Calculations on Pt1 S3 Se1 Te1 in P-1, no. 2 with optB88-vdW (remark: doubtful: it includes the strain energy of another functional's geometry) yield a mixing energy relative to PtTeSe$_4$ and PtTeS$_4$ in the C2/m structure of -0.505 meV per atom. With optB88-vdW, we obtain for Al1 Mg1 Pt2 in I4/mmm, no. 139 an electronic DOS in a window of about ±0.4 eV centered on the Fermi energy of 0.301 states/eV per atom. Calculations on CoAsS (cobalt arsenic sulfide) in Pmn2$_1$, no. 31 with GGA-PBEsol yield a cell length a of 3.440 Å, a b-axis length of 4.529 Å and a length of lattice vector c of 5.492 Å. With r²SCAN, we obtain for a neutral Hf interstitial in HfZrSn2S8 in C2/m (24-atom cell) (remark: doubtful: a label or description may not fit the structure that was computed) a largest host-atom relaxation distance of 3.592 Å. Calculations on As1 Te1 U1 in P4/nmm, no. 129 with DFT-LDA yield a volume per atom of 23.3 Å³ per atom. Measurements on it find a volume of 25.36 Å³/atom (diffraction). With DFT-LDA, we obtain for the point defect Sn$_\text{Al}$ (site 3 of 3) in Al6 As5 Sb1 in P-4m2, no. 115 (1 in 12) a substitutional energy of 1.54 eV. With GGA-PBEsol, we obtain for the B1 Co1 Ni1(010) surface in Fdd2, no. 43 (9.2 Å film) an electronic DOS in a window of about ±0.2 eV centered on the Fermi energy of 1.007 states/eV per atom. With GGA-PBEsol, we obtain for Ta3Ru4Al in P4/mmm a volume per atom of 14.9 Å³ per atom. Calculations on the point defect Bi$_\text{Ca}$ in Ca1 Ge2 O5 in Pbam, no. 55 (1 in 4) with LAK (remark: doubtful: it includes the strain energy of another functional's geometry) yield a substitutional energy of 6.98 eV. With GGA-PBEsol, we obtain for the Al4 Pt2 Ti1(0001) surface in R-3m, no. 166 (13.8 Å film) an electronic DOS in a window of about ±0.2 eV centered on the Fermi energy of 0.612 states/eV per atom, a spin polarisation of the electronic states near the Fermi level of 43.37 % and a largest on-site spin moment of 0.333 μ_B. Calculations on a sheet of Zr3TaSe8 with r²SCAN yield a cell length a of 3.724 Å, a b-axis length of 12.93 Å and a vertical height h between the lowest and highest atoms of 3.211 Å. With HSE, we obtain for BaH4O2Br2 in C2/c a cell length a of 10.57 Å, a b-axis length of 7.199 Å, a length of lattice vector c of 8.433 Å, a mass per unit volume of 3.767 g/cm3, a mean NN distance of 1.495 Å and a β (conventional cell) of 113.7 °. Measurements on it find a = 10.429, b = 7.195, c = 8.375 Å (297 K, neutron diffraction study, on the paper's own axes) and a density of 3.7 g/cm³ (298 K).